Computed values

When Sb2FeGaO6 [R3] (-3% biaxial strain in the (0001) plane, other dimensions held) is calculated with DFT-PBEsol, the electron effective mass m* is 4.57 mₑ.
When TaSbO$_5$ [I4mm] is calculated with LDA+U, the electron effective mass m* is 0.85 mₑ.
When M'-type YTaO$_4$ (-0.5% isotropic strain within the (100) plane) is calculated with TPSS, the electron effective mass m* is 1.72 mₑ.
When SnSiO$_4$ [P$\bar{4}$2$_1$m] (+1.5% biaxial (001) strain at constant perpendicular cell length) is calculated with DFT-PBE, the electron effective mass m* is 0.25 mₑ.
We ran GLLB-SC on GaAs (-2.4% biaxial (001) strain at constant perpendicular cell length) and found that its electron effective mass m* is 0.05 mₑ. As measured, unstrained GaAs (F-43m) has an electron mass of 0.0665 m_e (Gamma valley).
When MgPb$_4$SSe$_4$ [I4mm] (+2.4% biaxial (110) strain at constant perpendicular cell length) is calculated with DFT-PBE, the electron effective mass m* is 0.34 mₑ.
We ran DFT-PBEsol on tetragonal BaTiO3 [P4mm] (on the lattice of PbTiO3) and found that its electron effective mass m* is 0.59 mₑ. Experimentally, BaTiO3 (P4mm) has an electron mass of 6.5 m_e (n-type).
When NaLaTi$_2$O$_6$ [P4/mmm] is calculated with optB88-vdW, the electron effective mass m* is 0.65 mₑ.
We ran PBEsol+D3 on GaNaTe2 [I-42d, #122] (at the lattice parameters of AgGaTe2) and found that its electron effective mass m* is 0.24 mₑ.
When Mg6ZnSe7 [R-3m] is calculated with r2SCAN+D3(BJ)-ATM, the electron effective mass m* is 0.35 mₑ.
When CaPbSn$_2$O$_6$ [Pmm2] (at 2.5 gigapascals) is calculated with DFT (LDA), the electron effective mass m* is 0.23 mₑ.
We ran DFT-PBE on B$_2$AlAsSb$_2$ [P3m1] and found that its electron effective mass m* is 0.32 mₑ.
We ran DFT-PBE on Cd$_5$S$_4$Se [R3m] and found that its electron effective mass m* is 0.10 mₑ.
We ran DFT (LDA) on PbHgSSe [P6$_3$mc] (remark: doubtful) and found that its electron effective mass m* is 0.09 mₑ.
When HgZnS$_2$ [P3m1] is calculated with DFT (LDA), the electron effective mass m* is 0.06 mₑ.
We ran rev-vdW-DF2 on Ge3Cl8 [P21/c] (-0.8% uniaxial strain along [010]) (remark: doubtful) and found that its electron effective mass m* is 1.59 mₑ.
We ran DFT (r2SCAN) on Mg$_4$Al$_6$O$_{12}$S [I$\bar{4}$3m] and found that its electron effective mass m* is 0.40 mₑ.
When Na$_3$LiS$_4$ [P$\bar{3}$m1] is calculated with DFT (LDA), the electron effective mass m* is 0.63 mₑ.
When cubic SrTiO$_3$ (+2% isotropic strain within the (001) plane) is calculated with DFT-PBE, the electron effective mass m* is 0.61 mₑ. Experiment gives SrTiO3 (Pm-3m) an electron mass of 1.5 mₑ (a cyclotron mass, at a low temperature, by quantum oscillations, on electron-doped single crystals).
We ran GFN1-xTB (tight binding) on SiC [P3m1] and found that its electron effective mass m* is 0.60 mₑ. Experiment gives SiC (phase not stated) an electron mass of 0.6 m_e (mean value).
When GaAl$_4$P$_5$ [Cm] (-2% isotropic strain within the (001) plane) is calculated with DFT-PBEsol, the electron effective mass m* is 0.33 mₑ.
When cubic LaAlO$_3$ [Pm$\bar{3}$m] (+0.5% isotropic strain within the (001) plane) is calculated with DFT-PBE, the electron effective mass m* is 0.56 mₑ.
We ran DFT (r2SCAN) on ScAl$_2$B$_5$As$_8$ [Cm] and found that its electron effective mass m* is 0.26 mₑ.
We ran optB88-vdW on InAlO$_3$ [R32] (uniaxial ε_[0001] = +2.25%, ε$_⊥$ = 0) and found that its electron effective mass m* is 0.24 mₑ.